First-principles data

Within GGA-PBE, Cu7Zn (P2/m) (+0.8% biaxial strain in the (001) plane) is found to have a lattice constant a of 4.502 Å, a lattice constant b of 2.623 Å, a lattice constant c of 8.528 Å, a density of 8.553 g/cm³, a mean distance to the nearest neighbour of 2.572 Å and a shortest distance from Cu to its first shell of neighbours of 2.560 Å.
Within GGA-PBE, HfZrO4 (Pmmn) (+0.5% uniaxial strain along [100]) is found to have a lattice constant a of 3.623 Å, a lattice constant b of 3.595 Å, a lattice constant c of 10.51 Å, a density of 8.100 g/cm³, a mean distance to the nearest neighbour of 2.071 Å and a shortest distance from Hf to its first shell of neighbours of 2.064 Å.
Within GGA-PBEsol, Sn2CGe (No. 115) is found to have a lattice constant a of 3.906 Å, a lattice constant c of 5.673 Å, a density of 6.177 g/cm³, a mean distance to the nearest neighbour of 2.350 Å, a shortest distance from Ge to its first shell of neighbours of 2.566 Å and a longest distance from Ge to its first shell of neighbours of 2.566 Å.
Experiment gives FeNi (tetrataenite, P4/mmm) a density of 8.28 g/cm³. Within GGA-PBEsol, FeNi (No. 187) is found to have a lattice constant a of 2.473 Å, a lattice constant c of 4.057 Å, a density of 8.851 g/cm³ and a mean distance to the nearest neighbour of 2.473 Å.
GaAuTe2 (No. 166) (under 2 GPa pressure) was studied in GGA-PBE, where its lattice constant a equals 4.109 Å, its lattice constant c equals 19.82 Å, its density equals 8.952 g/cm³, its mean distance to the nearest neighbour equals 2.887 Å, its shortest distance from Au to its first shell of neighbours equals 2.886 Å and its longest distance from Au to its first shell of neighbours equals 2.887 Å.
TiTl3F6 (No. 225) was studied in GGA-PBE, where its lattice constant a equals 9.317 Å, its density equals 6.365 g/cm³ and its mean distance to the nearest neighbour equals 2.296 Å.
Within PBE+U, MnTl3Na2F9 (No. 26) is found to have a lattice constant a of 7.567 Å, a lattice constant b of 11.05 Å and a lattice constant c of 6.234 Å.
Pd2CoNiO4 (P2/m) (-1.5% uniaxial strain along [001]) was studied in GGA-PBEsol, where its lattice constant a equals 4.922 Å, its lattice constant b equals 2.845 Å, its lattice constant c equals 6.032 Å, its density equals 8.006 g/cm³, its mean distance to the nearest neighbour equals 1.908 Å and its shortest distance from Pd to its first shell of neighbours equals 1.964 Å.
In experiments on ZnLiSb (P63mc), a = 4.42 Å and the density is 5.222 g/cm³ (GaGeLi type). Within GGA-PBEsol, LiGaGe-type ZnLiSb is found to have a lattice constant a of 4.396 Å, a lattice constant c of 7.109 Å, a density of 5.418 g/cm³ and a mean distance to the nearest neighbour of 2.710 Å.
Within r2SCAN meta-GGA, CaCo2O4 (Fd-3m) is found to have a lattice constant a of 8.434 Å, a density of 4.914 g/cm³ and a mean distance to the nearest neighbour of 1.971 Å.
Experimentally, Nb2SrLi2O7 (Cmcm) has a = 18.007, b = 5.598, c = 5.592 Å (diffraction, on the paper's own axes). Within GGA-PBEsol, Ruddlesden–Popper Nb2SrLi2O7 (No. 63) (-1% [010] uniaxial strain) is found to have a lattice constant a of 18.02 Å, a lattice constant b of 5.529 Å, a lattice constant c of 5.591 Å, a density of 4.761 g/cm³, a mean distance to the nearest neighbour of 1.998 Å and a shortest distance from Nb to its first shell of neighbours of 1.861 Å.
Fe2Cr2Sc2O9 (No. 55) was studied in PBE+U, where its lattice constant a equals 6.498 Å, its lattice constant b equals 8.362 Å and its lattice constant c equals 6.560 Å.
Experiment gives Ga2O3 (monoclinic beta, C2/m) a = 12.219, b = 3.04, c = 5.805 Å (ceramic, powder XRD, on the paper's own axes). Experiment gives unstrained Ga2O3 (β, C2/m) a density of 5.88 g/cm³ (X-ray density). beta-Ga2O3 (No. 12) (+4.5% (001) biaxial strain) was studied in GGA-PBEsol, where its lattice constant a equals 12.82 Å, its lattice constant b equals 3.187 Å, its lattice constant c equals 5.694 Å, its density equals 5.529 g/cm³, its mean distance to the nearest neighbour equals 1.889 Å and its shortest distance from Ga to its first shell of neighbours equals 1.845 Å.
AlGa4InN6 (No. 8) was studied in DFT-LDA, where its lattice constant a equals 11.81 Å, its lattice constant b equals 3.195 Å, its lattice constant c equals 7.629 Å, its density equals 6.036 g/cm³, its mean distance to the nearest neighbour equals 1.927 Å and its β of the conventional cell equals 105.3 °.
Within PBE+D3(BJ), AlB5N6 (No. 187) is found to have a lattice constant a of 2.648 Å, a lattice constant c of 19.45 Å, a density of 2.321 g/cm³, a mean distance to the nearest neighbour of 1.529 Å, a shortest distance from B to its first shell of neighbours of 1.529 Å and a longest distance from B to its first shell of neighbours of 1.529 Å.
Sr2HfTiO6 (P4/mmm) was studied in GGA-PBEsol, where its lattice constant a equals 5.640 Å, its lattice constant c equals 4.019 Å, its density equals 6.463 g/cm³, its mean distance to the nearest neighbour equals 2.137 Å, its shortest distance from O to its first shell of neighbours equals 1.941 Å and its longest distance from O to its first shell of neighbours equals 2.047 Å.
Ga3AlAs4 (Cm) was studied in GGA-PBEsol, where its lattice constant a equals 13.28 Å, its lattice constant b equals 4.007 Å, its lattice constant c equals 6.934 Å, its density equals 4.898 g/cm³, its mean distance to the nearest neighbour equals 2.451 Å and its β of the conventional cell equals 100.1 °.
Ni2Pt3Co (No. 12) (+0.75% (001) biaxial strain) was studied in GGA-PBEsol, where its lattice constant a equals 8.615 Å, its lattice constant b equals 2.694 Å, its lattice constant c equals 7.430 Å, its density equals 16.06 g/cm³, its mean distance to the nearest neighbour equals 2.611 Å and its shortest distance from Pt to its first shell of neighbours equals 2.607 Å.
LuLaO3 (No. 11) (+2.4% (100) biaxial strain) was studied in GGA-PBEsol, where its lattice constant a equals 5.645 Å, its lattice constant b equals 3.818 Å, its lattice constant c equals 6.724 Å, its density equals 8.294 g/cm³, its mean distance to the nearest neighbour equals 2.255 Å and its shortest distance from O to its first shell of neighbours equals 2.196 Å.
Experimentally, Na3Sb (Na3As type, P63/mmc) at ambient pressure has a = 5.355, c = 9.496 Å and a density of 2.67 g/cm³. Within r2SCAN meta-GGA, Na3As-type Na3Sb (under 6 GPa pressure) is found to have a lattice constant a of 5.013 Å, a lattice constant c of 8.831 Å, a density of 3.296 g/cm³, a mean distance to the nearest neighbour of 2.896 Å, a shortest distance from Na to its first shell of neighbours of 2.894 Å and a longest distance from Na to its first shell of neighbours of 3.268 Å.
Cr3ZrN4 (No. 65) was studied in GGA-PBE, where its lattice constant a equals 5.995 Å, its lattice constant b equals 8.555 Å, its lattice constant c equals 3.076 Å, its density equals 6.383 g/cm³, its mean distance to the nearest neighbour equals 2.105 Å and its shortest distance from N to its first shell of neighbours equals 2.059 Å.
TiW2HfO8 (No. 35) was studied in GGA-PBE, where its lattice constant a equals 6.858 Å, its lattice constant b equals 6.879 Å, its lattice constant c equals 5.931 Å, its density equals 8.570 g/cm³, its mean distance to the nearest neighbour equals 1.990 Å and its shortest distance from Ti to its first shell of neighbours equals 1.990 Å.
Within GGA-PBE, Ni5Pd3Si8 (No. 8) (+3% [001] uniaxial strain) is found to have a lattice constant a of 10.98 Å, a lattice constant b of 6.542 Å, a lattice constant c of 8.165 Å, a density of 6.480 g/cm³, a mean distance to the nearest neighbour of 2.342 Å and a shortest distance from Si to its first shell of neighbours of 2.267 Å.
PtNiGe2 (Pmc21) (+1% uniaxial strain along [100]) was studied in GGA-PBE, where its lattice constant a equals 3.634 Å, its lattice constant b equals 6.041 Å, its lattice constant c equals 5.592 Å, its density equals 10.80 g/cm³, its mean distance to the nearest neighbour equals 2.427 Å and its shortest distance from Pt to its first shell of neighbours equals 2.470 Å.
NiMnBa3O6 (No. 15) was studied in PBE+U, where its lattice constant a equals 9.377 Å, its lattice constant b equals 10.20 Å, its lattice constant c equals 7.077 Å and its β of the conventional cell equals 95.10 °.
Within GGA-PBEsol, SnTiSr2O6 (No. 87) (-0.8% [001] uniaxial strain) is found to have a lattice constant a of 5.598 Å, a lattice constant c of 7.965 Å, a density of 5.824 g/cm³, a mean distance to the nearest neighbour of 2.087 Å, a shortest distance from Sn to its first shell of neighbours of 2.042 Å and a longest distance from Sn to its first shell of neighbours of 2.055 Å.
Within GGA-PBEsol, AlSc2N3 (No. 164) is found to have a lattice constant a of 3.078 Å, a lattice constant c of 7.485 Å, a density of 4.296 g/cm³, a mean distance to the nearest neighbour of 2.155 Å, a shortest distance from Sc to its first shell of neighbours of 2.206 Å and a longest distance from Sc to its first shell of neighbours of 2.208 Å.
HgCd2S3 (No. 156) (+2% (0001) biaxial strain) was studied in GGA-PBE, where its lattice constant a equals 4.297 Å, its lattice constant c equals 10.13 Å, its density equals 5.345 g/cm³, its mean distance to the nearest neighbour equals 2.586 Å, its shortest distance from Cd to its first shell of neighbours equals 2.577 Å and its longest distance from Cd to its first shell of neighbours equals 2.600 Å.
Measurements on Pt2MoSi3 (Pmc21) find a = 3.484, b = 9.151, c = 5.482 Å (293 K, diffraction, on the paper's own axes). Pt2MoSi3 (No. 26) (+2% (001) biaxial strain) was studied in GGA-PBEsol, where its lattice constant a equals 3.558 Å, its lattice constant b equals 9.328 Å, its lattice constant c equals 5.400 Å, its density equals 10.57 g/cm³, its mean distance to the nearest neighbour equals 2.448 Å and its shortest distance from Mo to its first shell of neighbours equals 2.546 Å.
AlGaN2O8 (No. 5) (+0.8% (001) biaxial strain) was studied in GGA-PBE, where its lattice constant a equals 6.283 Å, its lattice constant b equals 6.508 Å, its lattice constant c equals 6.582 Å, its density equals 3.119 g/cm³, its mean distance to the nearest neighbour equals 1.458 Å and its shortest distance from Ga to its first shell of neighbours equals 1.871 Å.
TaScLi2 (No. 25) was studied in DFT-LDA, where its lattice constant a equals 2.717 Å, its lattice constant b equals 5.229 Å, its lattice constant c equals 5.008 Å, its density equals 5.595 g/cm³, its mean distance to the nearest neighbour equals 2.705 Å and its shortest distance from Ta to its first shell of neighbours equals 2.717 Å.
When Sn4Ni3 (C2/m) is measured, a = 12.214, b = 4.06, c = 5.219 Å (diffraction, on the paper's own axes). When unstrained Sn4Ni3 (C2/m) is measured, the density is 8.65 g/cm³ (298 K). Within GGA-PBE, Sn4Ni3 (No. 12) (+1% (001) biaxial strain) is found to have a lattice constant a of 12.43 Å, a lattice constant b of 4.142 Å, a lattice constant c of 5.229 Å, a density of 8.321 g/cm³, a mean distance to the nearest neighbour of 2.616 Å and a shortest distance from Sn to its first shell of neighbours of 2.570 Å.